Formula & Space group & System & Method & Remark & Result & experimental value \\
\hline
monoclinic In2Br4ICl & #8 & - & rVV10 & - & computed smallest direct gap 1.837 eV & - \\
CuBC4N4 & P-43m & -2.4% biaxial strain in the (001) plane & G0W0+BSE & - & binding energy E_bind of the lowest momentum-direct exciton 1.530 eV; lowest optically allowed excitonic transition energy 3.697 eV; n at 589 nm including e–h interaction 1.921 & - \\
rhombohedral BaPdInAl & #160 & - & PET-OMat-S (machine-learned potential) & - & compression modulus 44 GPa & - \\
orthorhombic InGaAsSb & #25 & uniaxial strain ε = -4.5% along [100] & r2SCAN meta-GGA & - & computed E_gap 0.00 eV & - \\
triclinic RbInBr6 & #1 & - & r2SCAN meta-GGA & - & E_form -1.16 eV/atom & - \\
rhombohedral SrNiF6 & #148 & - & r2SCAN meta-GGA & - & lowest zone-center optical phonon frequency (negative if imaginary) 101.7 cm⁻¹; ⟨ε∞⟩ 2.691; mean long-wavelength refractive index 1.641 & - \\
tetragonal Sc7InN8 & #139 & - & SevenNet-l3i5+D3(BJ) (machine-learned potential) & - & atomic volume 11.4 Å^3/atom & - \\
cubic Hf4C & #221 & - & WC & doubtful & density of electronic states g(E) within roughly 0.2 eV on either side of the Fermi level 1.231 states/eV per atom & - \\
monoclinic AlInTe2 & #8 & - & r2SCAN meta-GGA & - & atomic volume 28.7 Å^3/atom & - \\
orthorhombic HfTi3Ge2 & #42 & - & HSE06 hybrid DFT & - & computed E_gap 0.00 eV & - \\
monoclinic GaVO4 & #13 & - & HSE06 hybrid DFT & - & volumetric mass density 5.342 g/cm3; avg. NN distance rNN 1.791 Å; a-axis lattice constant 4.436 Å; lattice parameter b 5.467 Å; unit-cell parameter c 4.734 Å; lattice parameter β (conventional cell) 90.55 ° & - \\
tetragonal Co4PdPt3 & #139 & - & MACE-MPA-0 (machine-learned potential) & - & compression modulus 222 GPa & - \\
monoclinic AgAlGeSe2S2 & #5 & - & DFT-LDA & - & atomic volume 22.0 Å^3/atom & - \\
SrIn2I4 & C2/m & at 1 GPa & r2SCAN meta-GGA & - & lowest zone-center optical phonon frequency (negative if imaginary) 27.09 cm⁻¹; ⟨ε∞⟩ 5.130; mean long-wavelength refractive index 2.265 & - \\
tetragonal Zr2TiNi & #123 & - & r2SCAN+rVV10 & - & density of electronic states g(E) within roughly 0.2 eV on either side of the Fermi level 0.995 states/eV per atom; average Fermi velocity 2.858 10⁵ m/s & - \\
RhCo7 & Fm-3m & - & rSCAN & - & computed E_gap 0.00 eV & - \\
tetragonal Cs2MnF2Cl4 & #139 & - & MACE-MPA-0 (machine-learned potential) & - & atomic volume 30.7 Å^3/atom & - \\
monoclinic Ti7MnGe4 & #12 & under biaxial strain of -0.8% in the (001) plane & r2SCAN meta-GGA & without LO-TO splitting & ω_max(Γ) 374 cm⁻¹ & - \\
orthorhombic PtSi & #62 & - & PET-MAD-S 1.6 (machine-learned potential) & - & atomic volume 15.2 Å^3/atom & volume = 14.79 Å³/atom (diffraction) \\
monoclinic Sn2MgO2Cl2 & #12 & - & r2SCAN+rVV10 & - & mh* (harmonic average over directions) 0.830 m_0 & - \\
monoclinic SrCa2Zr3N6 & #12 & - & DFT (PBEsol) & - & compression modulus 170 GPa & - \\
hexagonal RbZnSb & #194 & - & r2SCAN meta-GGA & without LO-TO splitting & ω_max(Γ) 202 cm⁻¹ & - \\
monoclinic InSiTe3 & #12 & - & DFT-LDA & - & lowest zone-center optical phonon frequency (negative if imaginary) 36.07 cm⁻¹ & - \\
trigonal Al2Tl2SSe3 & #156 & under biaxial strain of -1% in the (0001) plane & GW (G₀W₀@HSE06) & - & computed smallest direct gap 1.901 eV & - \\